Within DFT-LDA, Co2ZrSnH6 (space group Amm2) (↑↓↑↓ spin stacking of (100) planes) is found to have a mean density of states in a window of roughly ±0.2 eV centred on EF of 0.486 states/eV per atom.
SiSn (space group P3m1) was studied in DFT (PBEsol), where its volumetric mass density equals 4.562 g/cm³, its mean NN distance equals 2.511 Å, its unit cell dimension a equals 4.203 Å, its c equals 13.97 Å and its mean distance between the tin site and the 4 closest atoms equals 2.670 Å.
A free-standing 2D crystal of GeTaVS6 was studied in DFT (PBEsol), where its electron affinity equals 5.38 eV.
A free-standing 2D crystal of PbSb2Te4 was studied in DFT (PBEsol), where its ionization energy equals 5.07 eV.
BiSi2NbO8 (space group I-4m2) (+1.5% [001] uniaxial strain) was studied in PET-OMat-S (machine-learned potential), where its V/N equals 12.0 Å³ per atom.
A sheet of CoNi2Cl6 was studied in DFT (PBEsol), where its net spin moment equals 0.78 Bohr magnetons per atom.
Within PBE+D3(BJ), BaBiS2Br (space group I4mm) (remark: without LO-TO splitting) is found to have a highest phonon wavenumber at q = 0 (without LO–TO splitting) of 258 cm^-1.
TaPbSe2 (space group P-6m2) (-3% [11-20] uniaxial strain) was studied in DFT (PBE), where its V/N equals 24.5 Å³ per atom. When unstrained TaPbSe2 (P-6m2) is measured, the volume is 23.96 Å³/atom (diffraction).